DFT results

In experiments on TiO2 (rutile, P42/mnm), the formation enthalpy is -945 kJ/mol (298.15 K). According to PBE, cubic titanium(IV) oxide (Fm-3m, #225) has a formation energy per atom of -2.75 eV atom⁻¹. When Ag (Fm-3m) is measured, the shear modulus is 30.3 GPa (fcc), the Young's modulus is 76 GPa (fcc), the C11 is 124 GPa (fcc, 298 K), the C12 is 93.4 GPa (A1, single crystal, 298 K, adiabatic) and the C44 is 46.1 GPa (fcc, 298 K). According to PBE, face-centered cubic metallic silver has an average electron speed at the Fermi level of 14.24 10⁵ m/s, a shear modulus (VRH average) of 25.86 GPa, an E_VRH of 71.57 GPa, an elastic stiffness c11 of 116.0 GPa, an elastic stiffness c12 of 95.72 GPa and an elastic stiffness c44 of 47.40 GPa. In the lab, unstrained Si3N4 (P31c) shows an optical gap of 5.6 eV (powder, diffuse reflectance edge). According to GFN1-xTB (tight binding), α-trisilicon tetranitride (+1.2% uniaxial strain along [0001]) has a computed E_gap of 4.86 eV. According to SevenNet-0 (machine-learned potential), orthorhombic lanthanum dititanate (Cmc21, #36) (+4.5% shear strain between [001] and [100]) has a ΔE vs. the undeformed cell of 7.356 meV per atom and a σ_shear of 3.998 GPa. According to PBEsol, ZrMoN2 (P4/mmm, #123) (on the lattice of ZrHfN2) has a bulk elastic modulus of 222 GPa. At the PBEsol level, MgV2O4 (I41/amd, #141) (+1% biaxial strain in the (001) plane) shows a magnetization M of 0.00 Bohr magnetons per atom. At the PBEsol level, SnSi5C6 (P3m1, #156) (remark: doubtful: it includes the strain energy of another functional's geometry) shows a formation energy per atom of 0.01 eV atom⁻¹. In experiments on Sn3N4 (γ, spinel, Fd-3m), the band gap is 1.55 eV. At the PBEsol+D3(BJ) level, tritin tetranitride (I-43d, #220) shows a computed E_gap of 0.35 eV. According to LDA, petedunnite (CaZnSi2O6) (C2/c, #15) has a total (electronic + ionic) dielectric constant of 9.3. According to WC, PdNi2 (I4/mmm, #139) (spins alternating (110) planes) (remark: doubtful: it includes the strain energy of another functional's geometry) has an energy with respect to the ferromagnetically initialized state of 58.83 meV per Ni atom. According to r2SCAN, Sr2Ti2P2OF2 (I4/mmm) has a formation energy per atom of -2.66 eV atom⁻¹. According to LDA, GaAlAsSb (Pmm2, #25) (-3% biaxial strain in the (001) plane, other dimensions held) (remark: without LO-TO splitting) has an ω_max(Γ) of 378 1/cm. As measured, CuI (marshite, F-43m) has a density of 5.71 g/cm³ (X-ray density from cell). At the PBE+D3(BJ) level, copper monoiodide (P3m1, #156) shows a volumetric mass density of 6.138 g/cm3, a mean nearest-neighbour distance of 2.606 angstrom, an a-axis length of 4.091 angstrom, a unit-cell parameter c of 21.33 angstrom and a shortest Cu nearest-neighbor distance of 2.604 angstrom. At the PBEsol level, Au4N3Cl3 (C2) shows a shortest Cl–neighbor distance in the first coordination shell of 2.369 angstrom and a maximum distance from Cl to its first-shell neighbors of 2.509 angstrom. According to LDA, CoNiC2 (P4/mmm, #123) (on the lattice of CoNiB2) has a near-Fermi-level density of states (DOS, window half-width ≈ 0.2 eV) of 0.679 states/eV per atom, an average electron speed at the Fermi level of 4.175 10⁵ m/s, a spin polarisation in the vicinity of the Fermi level of -13.41 % and a maximum local spin moment of 0.662 Bohr magnetons. At the PBE+U level, Mg3MnGe2O8 (P21/c, #14) shows a magnetization M of 0.36 Bohr magnetons per atom. At the rSCAN level, CaV2As2 (P-3m1, #164) (+1.5% biaxial strain in the (0001) plane, other dimensions held) shows a near-Fermi-level density of states (DOS, window half-width ≈ 0.2 eV) of 0.452 states/eV per atom. According to GW (G0W0 from PBE), zirconium(IV) bromide (P2/c, #13) has a computed E_gap of 4.74 eV. According to SevenNet-0+D3(BJ) (machine-learned potential), LiAgAu2Cl8 (P-1, #2) has a shear modulus (VRH average) of 4.47 GPa and an E_VRH of 12.20 GPa. According to r2SCAN, MnFe4Co3 (Pm) (remark: doubtful: it includes the strain energy of another functional's geometry) has a formation energy per atom of -0.08 eV atom⁻¹. At the PBE level, Hf4PtCd (C2/m, #12) shows a formation energy per atom of -0.39 eV atom⁻¹. According to PBEsol, In3GaN3As (P3m1, #156) (+2% biaxial strain in the (11-20) plane) (remark: without LO-TO splitting) has an ω_max(Γ) of 528 1/cm. At the BLYP level, zirconium oxide sulfide (P-4m2, #115) (remark: doubtful) shows a harmonic average of the effective mass of holes over crystal directions of 4.345 m0. At the SevenNet-l3i5 (machine-learned potential) level, MnCoNi6 (P4/mmm) (-1.5% uniaxial strain along [001]) shows a ΔE vs. the undeformed cell of 1.053 meV per atom and a uniaxial stress (tension positive) of -1.987 GPa. According to LDA, grattarolaite (Fe3PO7) (+1.2% biaxial strain in the (0001) plane) (remark: not the ground state) has a computed E_gap of 0.45 eV. According to MS2, LiBa3N (P63/mmc) (remark: doubtful: it includes the strain energy of another functional's geometry) has a formation energy per atom of -0.34 eV atom⁻¹. Measurements on unstrained CsPbBrCl2 (alloy, Pnma) find a band gap of 2.88 eV. According to r2SCAN, CsPbBrCl2 perovskite (P4/mmm, #123) (+1.5% uniaxial strain along [001]) has a computed lowest direct bandgap of 1.992 eV. According to r2SCAN, Janus SnSSe (P3m1) (P3m1 order with 50% unlike pairs) (remark: doubtful: it includes the strain energy of another functional's geometry) has a relative energy taking the P3m1 atomic ordering with 20% unlike-species pairs as zero of 2.350 meV per atom. According to PBE, BaSrRuTiO6 (P4/nmm, #129) has a near-Fermi-level density of states (DOS, window half-width ≈ 0.4 eV) of 0.326 states/eV per atom, a spin polarisation in the vicinity of the Fermi level of 6.76 %, a maximum local spin moment of 0.559 Bohr magnetons and an energy difference ΔE with respect to the F-43m ordered configuration of 14.81 meV per atom. At the r2SCAN+rVV10 level, B2 ruthenium monoaluminide (Pm-3m, #221) (+2% biaxial strain in the (001) plane) shows a near-Fermi-level density of states (DOS, window half-width ≈ 0.2 eV) of 0.763 states/eV per atom and an average electron speed at the Fermi level of 5.729 10⁵ m/s. At the PBE level, Sr2HfTiO6 (P4/mmm, #123) (at 10 GPa) shows an a-axis length of 5.605 angstrom, a unit-cell parameter c of 3.995 angstrom, a volumetric mass density of 6.583 g/cm3, a mean nearest-neighbour distance of 2.122 angstrom, a shortest Hf–neighbor distance in the first coordination shell of 1.998 angstrom and a maximum distance from Hf to its first-shell neighbors of 2.039 angstrom. According to PBE, Sc2Mo4Al3C3 (Cmcm, #63) (-0.8% biaxial strain in the (001) plane) has a V/N of 14.1 Å^3/atom.